First-principles data

| compound | symmetry | system | experiment | functional | remark | calculated band gap [eV] |
|---|---|---|---|---|---|---|
| BaNb2O6 (barium metaniobate) | C2/m | - | BaNb2O6 (C2221): band gap 3.77 eV (powder, diffuse reflectance) | DD-PBE0+SOC | - | 5.82 |
| In2Ga2S3Se | Cm | +3% (100) biaxial strain, out-of-plane dimension fixed | - | HISS | - | 1.68 |
| ZrPt2In | Pmmm | - | - | hybrid DFT (HSE06) | - | 0.00 |
| NaBaAgVSe4 | I-4 | - | - | hybrid DFT (HSE06) | doubtful | 0.89 |